Computed values

When Nb₂ZrTiO₈ in P4̄2m is calculated with DFT-PBE (remark: doubtful: the cell is unstable against strain in DFT), the elastic tensor component C11 is 371.9 GPa, the elastic tensor component C12 is 176.6 GPa, the elastic tensor component C13 is 142.7 GPa, the elastic tensor component C33 is 295.0 GPa and the elastic tensor component C44 is 1.00 GPa.

When Ag₅InSnSb in Pmm2 (-3% isotropic strain within the (001) plane) is calculated with DFT-PBEsol, the lattice constant a is 4.694 Å, the unit-cell edge length b is 5.996 Å, the lattice parameter c is 5.514 Å, the crystal density is 9.572 g/cc, the average distance from each atom to its closest neighbor is 2.911 Å and the shortest center-to-vertex distance in the Sn coordination polyhedron is 2.930 Å.

We ran DFT (LDA) on BiGaN2 in P3m1 (on the lattice of InGaN2) and found that its density of electronic states g(E) within roughly 0.2 eV on either side of the Fermi level is 0.129 states/eV per atom.

We ran DFT-PBEsol on Al₄PAs₂Sb in Pm (+0.8% uniaxial deformation along [001]) (remark: doubtful) and found that its me* is 0.24 m0.

When Cd₂HfTiO₆ in R3 is calculated with DFT-PBE, the hole effective mass (harmonic mean over directions) is 1.504 m0.

We ran DFT (LDA) on Cd₄Se₃Te in Cm and found that its volume is 28.7 Å^3/atom.

When TaSe₂ in P6₃/mmc is calculated with DFT (LDA), the volume is 20.8 Å^3/atom. Experiment gives it a volume of 21.58 Å³/atom (diffraction).

When gamma′-TiCo₃ is calculated with DFT-PBEsol, the compression modulus is 241 GPa.

We ran PBE+D3(BJ) on 1T-NiTe₂ and found that its lattice constant a is 3.837 Å, its lattice parameter c is 5.121 Å, its crystal density is 7.984 g/cc, its average distance from each atom to its closest neighbor is 2.575 Å, its shortest center-to-vertex distance in the Te coordination polyhedron is 2.575 Å and its d_max from Te to its first coordination shell is 2.575 Å. In experiments on NiTe2 (P-3m1), a = 3.869, c = 5.308 Å (melonite, cadmium iodide type) and the density is 7.73 g/cm³ (CdI2 type).

When YAlO₃ in R3̄c ((0001)-plane biaxial strain: +3%, cell clamped out of plane) is calculated with PET-OMat-S (machine-learned potential), the strain-induced change in total energy is 28.11 meV atom⁻¹ and the direction-averaged in-plane stress σip (positive for tension) is 13.61 GPa.

We ran Stillinger-Weber (force field) on Cd₄Zn₂S₅Te in P3m1 (remark: without LO-TO splitting) and found that its highest-frequency Γ mode without LO–TO splitting is 437 cm^-1.

We ran r2SCAN+rVV10 on In₂AlAsSb₂ in P3m1 (+1% isotropic strain within the (0001) plane) and found that its strain-induced change in total energy is 2.023 meV atom⁻¹ and its direction-averaged in-plane stress σip (positive for tension) is 1.072 GPa.

We ran PET-OMat-S (machine-learned potential) on W3Ru2Si10 in C2/m and found that its lowest zone-center optical phonon frequency (negative if imaginary) is 101.4 cm^-1.

When WPtS₂Se₂ in Imm2 is calculated with DFT-r2SCAN, the density of electronic states g(E) within roughly 0.4 eV on either side of the Fermi level is 0.444 states/eV per atom.

When Cd₃SnTe₄ in P4/mmm is calculated with DFT-r2SCAN, the heat of formation is -0.37 eV per atom.

When InAl5N5Sb in P3m1 is calculated with DFT-PBEsol, the crystal density is 4.569 g/cc, the average distance from each atom to its closest neighbor is 1.987 Å, the lattice constant a is 3.168 Å, the lattice parameter c is 18.46 Å and the ⟨d⟩ from the Sb site to its 3 NNs is 3.075 Å.

When rock-salt PbSe in Fm-3m is calculated with DFT-HSE06, the calculated Eg^dir is 0.733 eV. Experimentally, it has a smallest direct gap of 0.29 eV (rocksalt, 300 K).

We ran RPBE on ScTaInC in P3m1 (P3m1 order with 17% unlike pairs) (remark: doubtful: it includes the strain energy of another functional's geometry) and found that its heat of formation is -0.54 eV per atom.

We ran PBE+D3 on RbKBrI in P4/mmm (+2.4% isotropic strain within the (001) plane) and found that its calculated energy gap is 3.79 eV.

When TiNbAlC in P3̄m1 (-1.5% uniaxial deformation along [0001]) is calculated with DFT-r2SCAN, the average lateral strain is 0.356 %.

When ZnGeTi2O6 in R3 (-1% biaxial strain in the (0001) plane) is calculated with HSE03, the calculated energy gap is 2.04 eV.

We ran HSE03 on CuAlAsCl in R3m and found that its calculated Eg^dir is 2.084 eV.

When MgCu₂ Laves phase is calculated with PET-OMat-S (machine-learned potential), the lowest zone-center optical phonon frequency (negative if imaginary) is 100.8 cm^-1.

When Pb₄SnTe₅ in C2/m is calculated with MACE-MPA-0 (machine-learned potential), the volume is 34.9 Å^3/atom.